According to DFT-PBEsol, PdTeSe (P3m1) has a mean density of states in a window of roughly ±0.2 eV centred on E_F of 0.430 states/eV per atom.
At the DFT-PBEsol level, a Nb dopant on a Ti site in HfZrTiN₃ (P3m1, trigonal) (1 of 4 replaced) shows an energy of substitution of 1.26 eV.
At the PBE+D3(BJ) level, an As dopant on a S site in ordered In₀.₇₅Ga₀.₂₅Se₀.₇₅S₀.₂₅ (P3m1, trigonal) (1 of 4 replaced) (remark: doubtful: the moment doesn't fit the electron count, so bands are partly filled on this k-mesh) shows a net magnetic moment of the simulation cell (spin only) of 0.556 Bohr magnetons and a highest spin magnetic moment among all atomic sites of 0.062 Bohr magnetons.
According to DFT (LDA), the (112̄0) facet of Ge₂SiC (R3m, rhombohedral) (8.8 Å slab) has a work function φ of 4.71 eV.
According to DFT-r2SCAN, the (100) facet of rutile germanium oxide (P4₂/mnm, tetragonal) (11.1 Å slab) has a calculated energy gap of 2.90 eV. When bulk GeO2 (rutile, P42/mnm) is measured, the band gap is 4.6 eV.
According to optB86b-vdW, a 2D sheet of carbon (R3̄m, rhombohedral) (2 layers thick) (remark: doubtful) has a work function φ of 4.40 eV. In the lab, C (P63/mmc) shows a work function of 4.8 eV (film, 7 layers, Kelvin probe force microscopy in ultra-high vacuum).
At the DFT-PBE level, hcp copper (P6₃/mmc, hexagonal) shows a lattice parameter along the a axis of 2.565 Å and a c-axis length of 4.243 Å.
According to DFT-PBEsol, the (112̄0) facet of ordered In₀.₅Ga₀.₅Sb (P3m1, trigonal) (8.9 Å slab) has an electron affinity χ of 3.88 eV.
According to DFT-PBEsol, a neutral missing Zn atom in CaZnF₄ (I4₁/a, tetragonal) (24-atom simulation cell, with respect to the elemental phases) (remark: doubtful: it includes the strain energy of another functional's geometry) has an energy of formation of 8.13 eV.
At the DFT-PBE level, the (110) surface of YPtSb (F-43m) (11.5 Å film) (remark: doubtful: the k-points may have missed a band edge, or a crossing of bands) shows an electron affinity χ of 3.60 eV.
According to DFT (LDA), Al3In5N4P4 (Cm) has a mean density of states in a window of roughly ±0.4 eV centred on E_F of 0.095 states/eV per atom and a mixing energy relative to Al₂NP and In₂NP in the R3m structure of -9.216 meV atom⁻¹.
At the DFT-PBEsol level, a neutral missing Ti atom in TiTaC₂ (R3̄m, rhombohedral) (28-atom simulation cell, with respect to the elemental phases) shows an energy of formation of 6.81 eV.
According to r²SCAN+D4, a P dopant on an O site in caesium iodate (R3m, rhombohedral) (1 of 27 replaced) has a net magnetic moment of the simulation cell (spin only) of 1 Bohr magnetons and a highest spin magnetic moment among all atomic sites of 0.408 Bohr magnetons.
At the DFT-PBEsol level, an As dopant on a Sn site (site 1 of 2) in Cu₃Sn₂Bi (P3̄m1, trigonal) (8.33% As-doped) shows a mean density of states in a window of roughly ±0.4 eV centred on E_F of 0.403 states/eV per atom.
According to DFT-HSE06, ordered GeS₀.₅Te₀.₅ (Cm, monoclinic) has a calculated energy gap of 0.94 eV.
According to DFT-PBEsol, a Sn dopant on an In site (next to 4 P) in In₂Ga₂P₃Bi (Cm, monoclinic) (12.5% Sn-doped) has a mean density of states in a window of roughly ±0.4 eV centred on E_F of 0.171 states/eV per atom.